Crystal & Space group & System & Functional & Remark & Computed electronic band gap [eV] & lab value \\
\hline
Al4AsP3 & P-43m & same cell size and shape as Ga4AsP3 & GW (G₀W₀@PBE) & - & 1.94 & - \\
RuCo2NiSi8 & R3m & under uniaxial strain of -3% in the [11-20] direction & DFT (PBEsol) & - & 0.00 & - \\
PbTi2SnO6 & P4/mmm & - & DFT-LDA & - & 0.97 & - \\
GaBP2 & R3m & - & PBE+D3 & - & 0.44 & - \\
TiMo7 & C2/m & - & DFT-LDA & - & 0.00 & - \\
Ga2PSb & P-4m2 & same cell size and shape as Ga2AsSb & HSE06 hybrid DFT & - & 0.65 & - \\
Si2GeN4 & P1 & - & HSE06@PBE & - & 5.24 & - \\
NbSnS3Se & P3m1 & - & DFT-LDA & - & 0.00 & - \\
RbAgI2 & P-3m1 & same cell size and shape as RbAgBr2 & HSE06+D3(BJ) & - & 3.50 & - \\
wurtzite BP & P6_3mc & - & PBEsol+D3(BJ) & - & 0.90 & BP (adamantine, F-43m): band gap = 2.0 eV (300 K) \\
BaTe3 & P-421m & - & PBEsol+SOC & doubtful: the k-points may have missed a band edge, or a crossing of bands & 0.64 & - \\
WMoS4 & P-6m2 & - & GW (G₀W₀@PBE) & - & 1.27 & WMoS4 (alloy, P63/mmc): band gap = 1.4 eV (photoluminescence at ambient conditions) \\
KNaSbNbO6 & F-43m & - & HSE06@PBE & - & 4.13 & - \\
BaAg2ZrTe4 & Cmm2 & +2% uniaxial strain along [100] & DFT (PBE) & - & 1.29 & - \\
H12CuSnN2O6 & P-1 & +1.5% biaxial strain in the (100) plane & HSE06 hybrid DFT & - & 4.03 & - \\
Zr3Si3N8 & P-6 & -1.6% (0001) biaxial strain & HSE06@PBE & - & 3.20 & - \\